When the (110) surface of Nb5Ru3 (space group P4/mmm) (11.2 Å film) is calculated with DFT (PBEsol), the calculated band gap is 0.00 eV.

When a 2D form of indium monotelluride (space group R-3m, rhombohedral) (3 layers) is calculated with rVV10, the calculated band gap is 0.39 eV. In the lab, InTe (P63/mmc) shows a band gap of 2.1 eV (film, 1 layer, scanning tunnelling spectroscopy).

When the (110) surface of LiAlSe2 (space group I-42d) (4.1 Å film) is calculated with HSEsol, the calculated band gap is 4.03 eV. In the lab, bulk LiAlSe2 (Pna21) shows a band gap of 3.6 eV (powder, optical band gap).

We ran HSE06 hybrid DFT on a (100)-oriented surface of BaGa4 (space group I4/mmm, tetragonal) (6.8 Å film) and found that its calculated band gap is 0.00 eV.

We ran HSE06 hybrid DFT on In2NSb (space group Pmc21, orthorhombic) and found that its calculated band gap is 0.00 eV.

When a (010) film of IrGa2O6 (about 10 Å thick (on the ordered crystal's own axes), with Se for the outermost O) is calculated with HSE06 hybrid DFT, the calculated band gap is 0.00 eV.

We ran HSEsol on a (100) film of BaInP (about 8 Å thick (on the ordered crystal's own axes), with Ca for the outermost Ba) and found that its calculated band gap is 0.00 eV.

When CuGa2PSe2 (space group I-4m2, tetragonal) is calculated with r2SCAN meta-GGA, the calculated band gap is 0.56 eV.

We ran mBEEF on BeCdZnTe3 (space group P3m1) and found that its calculated band gap is 1.61 eV.

When a (100)-oriented film of CaCuAl (about 14 Å thick (on the ordered crystal's own axes), with Zn for the outermost Cu) is calculated with r2SCAN meta-GGA, the calculated band gap is 0.00 eV.

We ran HSE06 hybrid DFT on Zn4Cd6SeSTe8 (space group P1) and found that its calculated band gap is 1.74 eV.

We ran HSE06 hybrid DFT on the (11-20) surface of CaMg2PBi (space group P3m1) (4.5 Å film) and found that its calculated band gap is 1.80 eV.

We ran HISS+SOC on Ga5AlP4As2 (space group Cm) and found that its calculated band gap is 2.35 eV.

We ran DFT-LDA on ordered Sn0.5Ge0.5SeTe (space group P1, triclinic) and found that its calculated band gap is 0.29 eV.

We ran DFT (PBEsol) on a (010)-oriented surface of CaLaAgTe3 (space group P21/m, monoclinic) (4.3 Å film) and found that its calculated band gap is 1.73 eV.

We ran HSEsol on V3B3C (space group Cmcm) and found that its calculated band gap is 0.00 eV.

We ran sX-LDA on the (11-20) surface of LiN3 (space group R-3m) (6.5 Å film) and found that its calculated band gap is 4.85 eV.

We ran BEEF-vdW on a (10-10)-oriented film of CoAuSn4 (about 8 Å thick ({211} on the underlying cubic axes), with Bi for the outermost Sn) and found that its calculated band gap is 0.00 eV.

When a (10-10)-oriented surface of Pt3Cu2 (space group P-3m1, trigonal) (4.7 Å film) is calculated with BEEF-vdW, the calculated band gap is 0.00 eV.

We ran HSE06 hybrid DFT on a (11-20)-oriented film of Ti6GaN (about 12 Å thick (on the ordered crystal's own axes)) and found that its calculated band gap is 0.00 eV.

When a (110)-oriented surface of Nb2Mo2CN3 (space group P2/m, monoclinic) (7.6 Å film) is calculated with HSE06 hybrid DFT, the calculated band gap is 0.00 eV.

We ran HSE06 hybrid DFT on ordered Ag2Cd0.5Hg0.5SnS2Se2 (space group P1, triclinic) and found that its calculated band gap is 0.89 eV.

We ran r2SCAN-L on YRu4P2 (space group P42/mnm, tetragonal) and found that its calculated band gap is 0.00 eV.

We ran HSE06+D3(BJ) on Ta2BSe2 (space group R-3m, rhombohedral) and found that its calculated band gap is 0.00 eV.

When a sheet of MgGeF4 (space group P1) (1 layer) is calculated with HSE06 hybrid DFT, the calculated band gap is 6.74 eV.

When a (010)-oriented surface of bismuth tantalate (space group Cm, monoclinic) (3.9 Å film) is calculated with HISS, the calculated band gap is 5.14 eV. In experiments on bulk BiTaO4 (phase not stated), the band gap is 2.7 eV.

We ran DFT-LDA on CuInSiSe4 (space group C2, monoclinic) and found that its calculated band gap is 0.86 eV.

We ran mBEEF on CsLuTe2 (space group P63/mmc) and found that its calculated band gap is 1.89 eV.

We ran HSE06 hybrid DFT on Ta2ReMn (space group Pmma, orthorhombic) and found that its calculated band gap is 0.00 eV.

We ran HISS+SOC on a (110)-oriented surface of TiIrCuAl (space group F-43m, cubic) (8.5 Å film) and found that its calculated band gap is 0.00 eV.

We ran HSE06 hybrid DFT on a (10-10)-oriented surface of Ca2YGa6 (space group P6/mmm, hexagonal) (19.0 Å film) and found that its calculated band gap is 0.00 eV.

We ran HSE03 on a (100)-oriented surface of WCoPt2 (space group I4/mmm, tetragonal) (7.5 Å film) and found that its calculated band gap is 0.00 eV.